DFT results

- AgGaSiSe4 (I-4), Eu on Ag's site: r2SCAN+rVV10 with HSE06 band edges unpaired electron number in the q = +1 state 7, unpaired electron number in the q = -1 state 7
- Y2NiRu (P4/mmm), (100) surface, ending in half a plane of Y over NiRu: r²SCAN surface relaxation Δz of the outer Y atoms (relative to the slab center, outward positive) -0.23 angstrom
- Ba₄SrCa₄ (I4/mmm), (110) facet, outermost layer Ba₂Ca, subsurface SrCa₂: r²SCAN vacuum work function 2.36 eV
- Mg2NiO3 (C2/m): r2SCAN+U E above hull 7 meV atom⁻¹, mass density 4.66 g/cc
- InS (Pnnm): r²SCAN atomic volume 24.8 Å³ per atom; vs expt.: volume 23.29 Å³/atom (diffraction)
- bixbyite In₂O₃ (Ia3̄), substitutional Mg impurity at the In site neighboring a substitutional Mg impurity at the In site: HSE M_tot (q = 0) 0 μB, M_tot (q = -2) 0 μB
- CaTi₂O₅ (Pbam), O self-interstitial: r2SCAN with HSE06 band edges (remark: further charges may be stable) unpaired electron number in the q = +3 state 1, unpaired electron number in the q = +2 state 0.00, unpaired electron number in the q = 0 state 0.00, unpaired electron number in the q = -2 state 0.00
- Mn₅GeB₂ (I4/mcm), (110) facet, outermost layer half a layer of B, subsurface Mn₄B₂: r²SCAN vacuum work function 4.30 eV
- EuBi₂O₄I (P4/mmm), (001) facet, outermost layer half a layer of I, subsurface Bi: r²SCAN surface energy σ 0.27 J/m^2
- NiTa₃S₆ (P6₃22), (101̄1) facet, outermost layer S, subsurface Ta, S, S, Ta, S, S, Ta, S and Ni and, on the other side, outermost layer S, subsurface Ta, S, S, Ta, S and Ni: r²SCAN γ_avg 1.34 J/m^2, isotropic part of the mean tensile surface stress 0.3 N/m
- Ba₆Os₂ON₆ (R3̄), (011̄2) facet, outermost layer half a layer of O, subsurface 2 Ba: r²SCAN surface energy σ 0.72 J/m^2
- Bi₀.₆₂₅Lu₀.₃₇₅VO₄ (I4₁/amd), substitutionally disordered alloy: HSE calculated band gap with SOC 3.92 eV, calculated band gap bowing parameter 1.52 eV